Calculated properties

[PBEsol] La5PdCu2 [Fmmm, no. 69]: lattice parameter a = 10.27 Å, unit cell dimension b = 10.30 Å, lattice constant c = 15.71 Å
[r2SCAN] MgRh2Ni [I-4m2, no. 119]: lattice parameter a = 3.745 Å, lattice constant c = 7.637 Å
[r2SCAN] W2CoPt [I4/mmm, no. 139]: lattice parameter a = 3.763 Å, lattice constant c = 7.976 Å
[r2SCAN] Cd3ZnTe4 [Pm, no. 6], In at the Cd position (site 1 of 3), 1 in 12: lattice parameter a = 7.504 Å, unit cell dimension b = 4.551 Å, lattice constant c = 7.938 Å, average distance from the dopant site to its 4 nearest neighbors = 2.920 Å, change in average atomic volume = 1.167 %
[PBEsol] Fe5Co3Pt2 [P4/mmm]: lattice parameter a = 2.734 Å, lattice constant c = 16.04 Å, ρ = 11.72 g/cm3, nearest-neighbor distance averaged over all atoms = 2.487 Å, shortest interatomic distance = 2.393 Å
[r2SCAN] Li4SSe [P4/mmm, no. 123], P at the S position, 1 in 4: lattice parameter a = 4.167 Å, lattice constant c = 5.802 Å, average distance from the dopant site to its 8 nearest neighbors = 2.556 Å, change in average atomic volume = 1.962 %
[PBEsol] Au2Ag7Ga2 [C2/m]: lattice parameter a = 5.724 Å, unit cell dimension b = 8.013 Å, lattice constant c = 8.102 Å, ρ = 11.55 g/cm3, nearest-neighbor distance averaged over all atoms = 2.651 Å, angle between the a and c axes of the conventional cell = 94.80 deg
[r2SCAN] In5Al2P7 [P1, no. 1], Cd at the In position (site 3 of 5), 1 in 10: lattice parameter a = 4.047 Å, unit cell dimension b = 7.078 Å, lattice constant c = 12.34 Å, average distance from the dopant site to its 4 nearest neighbors = 2.552 Å, change in average atomic volume = -0.187 %
[r2SCAN] CuC4N2H4Cl2, 2D sheet: lattice parameter a = 3.761 Å, unit cell dimension b = 6.773 Å, distance between the outermost atomic planes = 4.020 Å
[HSE06] Li2BaAs2 [I4/mmm, no. 139]: lattice parameter a = 4.533 Å, lattice constant c = 10.65 Å, ρ = 4.569 g/cm3, nearest-neighbor distance averaged over all atoms = 2.762 Å, shortest interatomic distance = 2.516 Å
[r2SCAN+rVV10] WMo3S2Te6 [Imm2, no. 44], Se at the Te position (next to 3 Mo), 1 in 12: lattice parameter a = 3.425 Å, unit cell dimension b = 27.96 Å, lattice constant c = 5.915 Å, average distance from the dopant site to its 3 nearest neighbors = 2.566 Å, change in average atomic volume = -1.769 %
[r2SCAN] Zr2PdNiGe4 [Pm, no. 6], In at the Ge position (next to 3 Ge, 2 Ni, 2 Pd and 2 Zr), 1 in 16: lattice parameter a = 5.505 Å, unit cell dimension b = 4.025 Å, lattice constant c = 6.187 Å, average distance from the dopant site to its 9 nearest neighbors = 2.834 Å, change in average atomic volume = 0.610 %
[PBEsol] Sn4Si4C3Ge5 [P1, no. 1], Bi at the Ge position (site 1 of 5), 1 in 10: lattice parameter a = 3.820 Å, unit cell dimension b = 8.647 Å, lattice constant c = 10.15 Å, average distance from the dopant site to its 4 nearest neighbors = 2.748 Å, change in average atomic volume = 2.338 %
[r2SCAN] Ni3AgCu2Sn2 [P-4m2, no. 115], Pt at the Ag position, 1 in 4: lattice parameter a = 3.921 Å, lattice constant c = 7.219 Å, average distance from the dopant site to its 12 nearest neighbors = 2.740 Å, change in average atomic volume = -0.641 %
[PBEsol] Ag3PSe4 [Pmn21, no. 31], Bi at the Se position (site 1 of 3), 1 in 16: lattice parameter a = 7.704 Å, unit cell dimension b = 7.409 Å, lattice constant c = 6.512 Å, average distance from the dopant site to its nearest neighbor = 2.672 Å, change in average atomic volume = -0.243 %
[r2SCAN] Y8BTe4Se3 [R-3m, no. 166], S at the Te position (site 1 of 2), 1 in 8: lattice parameter a = 8.269 Å, lattice constant c = 20.92 Å, average distance from the dopant site to its 6 nearest neighbors = 3.210 Å, change in average atomic volume = -1.415 %
[r2SCAN] LaTi3O7 [P21/m, no. 11], S at the O position (site 5 of 7), 1 in 28: lattice parameter a = 6.469 Å, unit cell dimension b = 3.933 Å, lattice constant c = 10.51 Å, average distance from the dopant site to its 3 nearest neighbors = 2.372 Å, change in average atomic volume = 2.008 %
[PBEsol] Hf6Fe5Rh [C2/m], Co substituting for Fe (site 2 of 3), 1 in 10: lattice parameter a = 7.667 Å, unit cell dimension b = 13.24 Å, lattice constant c = 4.419 Å, average distance from the dopant site to its 8 nearest neighbors = 2.697 Å, change in average atomic volume = 0.248 %
[HSE06] KBrF4 [I4/mcm, no. 140], O at the F position, 1 in 16: lattice parameter a = 6.244 Å, lattice constant c = 11.31 Å, average distance from the dopant site to its nearest neighbor = 1.650 Å, change in average atomic volume = 0.406 %
[PBEsol] Sn7Si9 [Cm, no. 8], B at the Si position (site 3 of 9), 1 in 27: lattice parameter a = 7.173 Å, unit cell dimension b = 4.143 Å, lattice constant c = 27.51 Å, average distance from the dopant site to its 4 nearest neighbors = 2.225 Å, change in average atomic volume = -1.934 %
[PBEsol] antiperovskite Co3SnC [Pm-3m, no. 221]: lattice parameter a = 3.791 Å; vs observed: a = 3.812 Å (298 K, powder X-ray diffraction)
[r2SCAN] Ba3W2O9 [R-3c], Re substituting for W, 1 in 4: lattice parameter a = 10.16 Å, lattice constant c = 13.92 Å, average distance from the dopant site to its 3 nearest neighbors = 1.814 Å, change in average atomic volume = -0.459 %
[r2SCAN] Ag5PO4Se [P4/nmm, no. 129], Si at the P position, 1 in 4: lattice parameter a = 6.881 Å, lattice constant c = 7.246 Å, average distance from the dopant site to its 4 nearest neighbors = 1.640 Å, change in average atomic volume = -0.320 %
[r2SCAN] Ga5AlP2Sb4 [P3m1, no. 156], Cd at the Al position, 1 in 4: lattice parameter a = 4.185 Å, lattice constant c = 20.66 Å, average distance from the dopant site to its 4 nearest neighbors = 2.730 Å, change in average atomic volume = 0.419 %